Computed values

Calculations on Pd1 Rh1 Sn1 Y1 (F$\bar{4}$3m) with r2SCAN meta-GGA yield a theoretical band gap of 0.0 eV.
Calculations on Na2 Sb2 Sr1 Zn1 (Pmc2$_1$) with HSE06 hybrid DFT yield a theoretical band gap of 0.6 eV.
With HSE06 hybrid DFT, we obtain for Li2Fe2NpO6 (C2/m) a theoretical band gap of 1.8 eV.
With HSE06 hybrid DFT, we obtain for Cl6 Ta1 Tl1 (C2/c) a theoretical band gap of 3.8 eV.
Calculations on Gd2 O2 Se1 (P$\bar{3}$m1) with HSE06 hybrid DFT yield a theoretical band gap of 3.2 eV. Experimentally, it has a band gap of 3.6 eV (powder).
With r2SCAN+rVV10, we obtain for C$_{14}$H$_{14}$Cl$_2$N$_4$Zn (P2$_1$) a theoretical band gap of 4.5 eV.
Calculations on β-CeS$_2$ with HSE06 hybrid DFT yield a theoretical band gap of 1.1 eV.
With HSE06 hybrid DFT, we obtain for Rb8O3F2 (C2/m) a theoretical band gap of 1.9 eV.
With r2SCAN meta-GGA, we obtain for TiVMnFe (F-43m) a theoretical band gap of 0.0 eV.
Calculations on Cu2 Mg1 Y1 (Amm2) with r2SCAN meta-GGA yield a theoretical band gap of 0.0 eV.
With HSE06 hybrid DFT, we obtain for Br7 La2 Rb1 (Cmmm) a theoretical band gap of 4.3 eV.
Calculations on C2 Co17 Sc2 (C2/m) with r2SCAN meta-GGA yield a theoretical band gap of 0.0 eV.
With HSE06 hybrid DFT, we obtain for Br8 Ga2 In1 Tl1 (I$\bar{4}$m2) a theoretical band gap of 3.4 eV.
Calculations on Co1 Mg1 Rh1 Sn1 (F$\bar{4}$3m) with r2SCAN meta-GGA yield a theoretical band gap of 0.0 eV.
Calculations on Ge4 Mg7 Sr3 (C2/m) with HSE06 hybrid DFT yield a theoretical band gap of 0.0 eV.
With HSE06 hybrid DFT, we obtain for As3 Ge3 K2 (Pnnm) a theoretical band gap of 1.8 eV.
Calculations on Cu1 Mn1 Rb1 S3 (P2$_1$/m) with HSE06 hybrid DFT yield a theoretical band gap of 0.0 eV.
Calculations on Ni3 Ru1 Si4 Y4 (P$\bar{4}$m2) with HSE06 hybrid DFT yield a theoretical band gap of 0.0 eV.
With HSE06 hybrid DFT, we obtain for Cr1 Se4 Tl2 U1 (P2/m) a theoretical band gap of 0.0 eV.
With HSE06 hybrid DFT, we obtain for Lu1 O4 Ta1 (P2$_1$/c) a theoretical band gap of 5.4 eV.
With HSE06 hybrid DFT, we obtain for CsRbOs2O8 (C2/m) a theoretical band gap of 1.5 eV.
Calculations on Br8 Pu1 Sn2 Tl1 (P$\bar{1}$) with r2SCAN+U yield a theoretical band gap of 1.7 eV.
Calculations on K2 O4 Te1 (Fddd) with HSE06 hybrid DFT yield a theoretical band gap of 4.7 eV.
With r2SCAN meta-GGA, we obtain for Mn1 Zn4 (C2/m) a theoretical band gap of 0.0 eV.